First-principles data

Crystal	Symmetry	System	experimental value	Functional	Remark	Volume [Å^3/atom]
CSi₅	Cmc2₁, no. 36	-	-	DFT (LDA)	-	17
rock-salt InN	Fm3̄m, no. 225	-	InN (P63mc): volume 15.39 Å³/atom (diffraction)	DFT-HSE06	-	12
B2BrI5	Pm	at 6 GPa	-	optB88-vdW	-	27
AsCu3	Pm-3m	at 3 GPa	AsCu3 (P-3c1) at ambient pressure: volume 13.48 Å³/atom (diffraction)	DFT-HSE06	-	13
Co₁₀TiAl	Imm2, no. 44	-	-	DFT-r2SCAN	doubtful	11
Cu₃Ge	Pm3̄m, no. 221	-	-	PET-OMat-S (machine-learned potential)	-	13
HfZrGe₂O₈	I4̄m2, no. 119	-	-	MACE-MPA-0 (machine-learned potential)	-	12
Zr₃Nb₃N₄	R32, no. 155	-	-	optB88-vdW	-	14
HZnOF	Pnma, no. 62	-	volume 9.38 Å³/atom (diffraction)	optPBE-vdW	-	10
SrUO4	R-3m	-	-	N12	-	14
Ni6SnSb	P-6m2	-	-	optPBE-vdW	-	13
B11 TiAu	P4/nmm	-	TiAu (Pm-3m): volume 17.23 Å³/atom (diffraction)	TM	-	17
Hf₂N₂Se	P6₃/mmc, no. 194	+0.75% isotropic strain within the (0001) plane	-	DFT-HSE06	-	15
ZnInAlSe₄	I4̄, no. 82	-	-	r2SCAN+rVV10	-	25
K₃Ag₃BiP	R3m, no. 160	-	-	DFT-PBEsol	-	28
TiNbAlC	P3̄m1, no. 164	-	-	DFT-r2SCAN	-	14